Simulation summary

| Crystal | Space group | experiment | Theory | Average volume per atom [Å³ per atom] |
|---|---|---|---|---|
| As2O3 | P63mc | As2O3 (P21/c): volume = 15.30 Å³/atom (diffraction) | PET-OMAD-S (machine-learned potential) | 12.4 |